Simulation summary

* HfTi5C4 [P3m1], at 12 GPa: HSE06 V/N 11.8 Å³/atom
* BaAg2SiS3Se [Cmm2]: PBEsol V/N 22.9 Å³/atom
* NiIn5 [P4/mmm]: PBEsol V/N 22.0 Å³/atom
* carbon tetrafluoride phase II, at 2 GPa: rVV10 V/N 11.0 Å³/atom [measured: CF4 (C2/c) at ambient pressure: volume = 13.32 Å³/atom (diffraction)]
* NbCo2Al [P4/mmm]: OFR2 V/N 12.4 Å³/atom
* 1T''-vanadium ditelluride [C2/m], +1% biaxial strain in the (010) plane: r2SCAN+D3(BJ) V/N 24.6 Å³/atom
* Ag7Al [Fmmm]: OFR2 V/N 16.5 Å³/atom
* B4P2AsSb [P3m1]: PBEsol V/N 13.6 Å³/atom
* Mg2ZnO3 [I4/mmm], -1% biaxial strain in the (100) plane: MACE-MPA-0 (machine-learned potential) V/N 9.7 Å³/atom
* C2N4O4Te3 [C2/c], at 3 GPa: HSE06+D3 V/N 15.5 Å³/atom
* BaCF [C2/m]: PET-MAD-S 1.6 (machine-learned potential) V/N 21.5 Å³/atom
* C16H12Te2 [P2_1/c]: r2SCAN+D3(BJ) V/N 11.9 Å³/atom